formula, space group, case, functional, remark, result, lab value
zinc-blende BN, -, -2.4% uniaxial strain along [110], DFT-PBEsol, -, density 3.587 g cm⁻³; average nearest-neighbor distance 1.541 Å; shortest bond length from B to its first coordination sphere 1.541 Å; longest B bond length in the first coordination shell 1.562 Å; strain averaged over the two transverse directions 0.266 %, "unstrained BN (zincblende, F-43m): density = 3.45 g/cm³ (298 K)"
Cu3Au-type PdCu3, -, -, DFT-PBEsol, -, "density 10.08 g cm⁻³; average nearest-neighbor distance 2.586 Å; unit-cell parameter a 3.657 Å; ⟨d_NN⟩ (Pd site, 12-fold coordination) 2.586 Å", a = 3.65 Å (L1_2)
BeZnTe2, P-4m2, -, DFT-PBEsol, -, density 5.486 g cm⁻³; average nearest-neighbor distance 2.496 Å; average distance between Zn and its 4 nearest neighbours 2.605 Å; average distance between Be and its 4 nearest neighbours 2.460 Å, -
TaRuCN, P3m1, -, DFT-PBEsol, -, "density 10.24 g cm⁻³; average nearest-neighbor distance 1.989 Å; unit-cell parameter a 3.309 Å; unit-cell parameter c 5.267 Å; ⟨d_NN⟩ (Ru site, 4-fold coordination) 1.980 Å", -
Hf3TiN4, Pm-3m, -, DFT-PBEsol, -, density 12.16 g cm⁻³; average nearest-neighbor distance 2.218 Å; unit-cell parameter a 4.436 Å; average distance between Ti and its 6 nearest neighbours 2.218 Å; average distance between Hf and its 6 nearest neighbours 2.218 Å, -
ZrTa2C3, P-3m1, -, DFT-PBEsol, -, "density 11.81 g cm⁻³; average nearest-neighbor distance 2.239 Å; unit-cell parameter a 3.186 Å; unit-cell parameter c 7.824 Å; ⟨d_NN⟩ (Zr site, 6-fold coordination) 2.310 Å", -
B2 ScRu, -, -0.5% biaxial strain in the (001) plane, DFT-PBEsol, -, density 7.680 g cm⁻³; average nearest-neighbor distance 2.737 Å; shortest bond length from Sc to its first coordination sphere 2.737 Å; longest Sc bond length in the first coordination shell 2.737 Å; strain component in the direction normal to (001) 0.423 %, "unstrained ScRu (B2, Pm-3m): density = 7.4 g/cm³"
famatinite-type In0.25Ga0.75P, I-42m, -, DFT-PBEsol, -, "density 4.362 g cm⁻³; average nearest-neighbor distance 2.377 Å; unit-cell parameter a 5.549 Å; unit-cell parameter c 11.08 Å; ⟨d_NN⟩ (Ga site, 4-fold coordination) 2.364 Å", -
Na2Te, Fm-3m, -, DFT-PBEsol, -, "density 3.020 g cm⁻³; average nearest-neighbor distance 3.141 Å; unit-cell parameter a 7.254 Å; ⟨d_NN⟩ (Te site, 8-fold coordination) 3.141 Å", "density = 2.9 g/cm³, a = 7.314 Å (diffraction)"
MgScB4, Pmmm, -, DFT-PBEsol, -, density 3.229 g cm⁻³; average nearest-neighbor distance 2.010 Å; average distance between Mg and its 12 nearest neighbours 2.494 Å; average distance between Sc and its 12 nearest neighbours 2.504 Å, -
Ga4PN3, P-43m, -, DFT-PBEsol, -, density 5.479 g cm⁻³; average nearest-neighbor distance 2.032 Å; unit-cell parameter a 4.742 Å; average distance between P and its 4 nearest neighbours 2.213 Å; average distance between N and its 4 nearest neighbours 2.006 Å, -
AlMo, Cmmm, -, DFT-PBEsol, -, "density 6.836 g cm⁻³; average nearest-neighbor distance 2.676 Å; unit-cell parameter a 3.261 Å; b lattice parameter 4.314 Å; unit-cell parameter c 4.245 Å; ⟨d_NN⟩ (Al site, 8-fold coordination) 2.690 Å", -
CdSnSeTe, P3m1, -, DFT-PBEsol, -, "density 5.554 g cm⁻³; average nearest-neighbor distance 2.774 Å; unit-cell parameter a 4.880 Å; unit-cell parameter c 6.346 Å; ⟨d_NN⟩ (Sn site, 4-fold coordination) 2.868 Å", -
CsCl-type VRu, -, -, DFT-PBEsol, -, "density 9.627 g cm⁻³; average nearest-neighbor distance 2.573 Å; unit-cell parameter a 2.971 Å; ⟨d_NN⟩ (Ru site, 8-fold coordination) 2.573 Å", a = 3 Å (diffraction)
Ba2LaSbO6, R-3, -, DFT-PBEsol, -, "density 6.595 g cm⁻³; average nearest-neighbor distance 2.186 Å; unit-cell parameter a 6.114 Å; unit-cell parameter c 14.73 Å; ⟨d_NN⟩ (Sb site, 6-fold coordination) 2.008 Å", -
zinc-blende Si0.5Ge0.5, -, +0.5% biaxial strain in the (001) plane, DFT-PBEsol, -, density 3.915 g cm⁻³; average nearest-neighbor distance 2.403 Å; shortest bond length from Ge to its first coordination sphere 2.403 Å; longest Ge bond length in the first coordination shell 2.403 Å; strain component in the direction normal to (001) -0.379 %, -
BaIn4, I4/mmm, -, DFT-PBEsol, -, density 6.766 g cm⁻³; average nearest-neighbor distance 3.048 Å; unit-cell parameter a 4.955 Å; unit-cell parameter c 11.93 Å; average distance from the In site to its first coordination shell 2.925 Å, -
ZrNbC, R3m, -, DFT-r2SCAN, -, "density 6.954 g cm⁻³; average nearest-neighbor distance 2.221 Å; unit-cell parameter a 3.240 Å; unit-cell parameter c 15.45 Å; ⟨d_NN⟩ (Zr site, 3-fold coordination) 2.301 Å", -
simple cubic Bi, Pm-3m, -, DFT-PBEsol, -, density 10.38 g cm⁻³; average nearest-neighbor distance 3.221 Å; unit-cell parameter a 3.221 Å; closest interatomic contact involving bismuth 3.221 Å, "Bi (native bismuth, R-3m): density = 9.8 g/cm³"
B2 MgAg, Pm-3m, +4.5% biaxial strain in the (001) plane, DFT-PBEsol, "doubtful: the k-mesh, or the interpolation on it, may be too coarse", density 5.969 g cm⁻³; average nearest-neighbor distance 2.885 Å; shortest bond length from Mg to its first coordination sphere 2.885 Å; longest Mg bond length in the first coordination shell 2.885 Å; strain component in the direction normal to (001) -4.950 %, "unstrained MgAg (beta', Pm-3m): density = 6.033 g/cm³ (single crystal, 300 K)"
rock-salt AgCl, Fm-3m, started as P21/m, DFT-PBEsol, -, density 5.891 g cm⁻³; average nearest-neighbor distance 2.723 Å; unit-cell parameter a 5.447 Å; closest interatomic contact involving silver 2.723 Å, "density = 5.56 g/cm³ (single crystal, 293 K), a = 5.54 Å"
wulfenite (PbMoO4), I41/a, -, DFT-PBEsol, -, density 6.917 g cm⁻³; average nearest-neighbor distance 1.915 Å; unit-cell parameter a 5.429 Å; unit-cell parameter c 11.96 Å; average distance between Pb and its 8 nearest neighbours 2.603 Å, "density = 6.8 g/cm³ (wulfenite, specific gravity), a = 5.435, c = 12.11 Å (wulfenite)"
GaScN2, R3m, -, DFT-PBEsol, -, "density 4.628 g cm⁻³; average nearest-neighbor distance 1.988 Å; unit-cell parameter a 3.303 Å; unit-cell parameter c 16.26 Å; ⟨d_NN⟩ (Sc site, 4-fold coordination) 2.059 Å", -
Li, Fm-3m, -, DFT-PBEsol, -, "density 0.570 g cm⁻³; average nearest-neighbor distance 3.058 Å; unit-cell parameter a 4.324 Å; ⟨d_NN⟩ (Li site, 12-fold coordination) 3.058 Å", "density = 0.5445 g/cm³ (ccp, 78 K), a = 4.379 Å (β, fcc)"
zinc-blende AlP, -, -1% biaxial strain in the (001) plane, DFT-PBEsol, -, density 2.367 g cm⁻³; average nearest-neighbor distance 2.364 Å; shortest bond length from P to its first coordination sphere 2.364 Å; longest P bond length in the first coordination shell 2.364 Å; strain component in the direction normal to (001) 1.025 %, "unstrained AlP (cubic, F-43m): density = 2.4 g/cm³ (300 K)"
ordered Zr0.5Ti0.5NiSn, P-4m2, -, DFT-PBEsol, -, density 7.683 g cm⁻³; average nearest-neighbor distance 2.579 Å; average distance between Ti and its 4 nearest neighbours 2.562 Å; average distance between Zr and its 4 nearest neighbours 2.615 Å, -
TaWCu2, Fm-3m, -, DFT-PBEsol, -, "density 14.54 g cm⁻³; average nearest-neighbor distance 2.633 Å; unit-cell parameter a 6.080 Å; ⟨d_NN⟩ (Cu site, 8-fold coordination) 2.633 Å", -
AgSn, P-3m1, -, DFT-PBEsol, -, "density 8.783 g cm⁻³; average nearest-neighbor distance 2.902 Å; unit-cell parameter a 3.178 Å; unit-cell parameter c 9.798 Å; ⟨d_NN⟩ (Sn site, 12-fold coordination) 3.203 Å", -
bcc Rb, -, +1.6% biaxial strain in the (001) plane, DFT-PBEsol, "doubtful: the k-mesh, or the interpolation on it, may be too coarse", density 1.645 g cm⁻³; average nearest-neighbor distance 4.824 Å; shortest bond length from Rb to its first coordination sphere 4.824 Å; longest Rb bond length in the first coordination shell 4.824 Å; strain component in the direction normal to (001) -3.419 %, unstrained Rb (Im-3m): density = 1.52 g/cm³ (printed as specific gravity)
CdZn2S3, P3m1, -, DFT-PBEsol, -, "density 4.473 g cm⁻³; average nearest-neighbor distance 2.348 Å; unit-cell parameter a 3.885 Å; unit-cell parameter c 9.635 Å; ⟨d_NN⟩ (Cd site, 4-fold coordination) 2.484 Å", -
B2 ZnY, Pm-3m, -, DFT-PBEsol, -, "density 5.867 g cm⁻³; average nearest-neighbor distance 3.050 Å; unit-cell parameter a 3.521 Å; ⟨d_NN⟩ (Zn site, 8-fold coordination) 3.050 Å", "a = 3.577 Å (CsCl type, 298 K)"
Sr2PI, R-3m, -, DFT-PBEsol, -, "density 4.135 g cm⁻³; average nearest-neighbor distance 3.117 Å; unit-cell parameter a 4.470 Å; unit-cell parameter c 23.18 Å; ⟨d_NN⟩ (Sr site, 3-fold coordination) 2.993 Å", -